How well do first-principles methods describe Gd3Sn7 (Cmmm)?

### Volume
| source | value | notes |
|---|---|---|
| hybrid DFT (HSE06) | 26.26 Å³/atom | calculated |
| DFT (r2SCAN) | 26.38 Å³/atom | calculated |
| HSEsol | 25.37 Å³/atom | calculated |
| MACE-MPA-0 (machine-learned potential) | 26.63 Å³/atom | calculated |
| DFT (PBEsol) | 25.35 Å³/atom | calculated |
| lab | 25.91 Å³/atom | diffraction |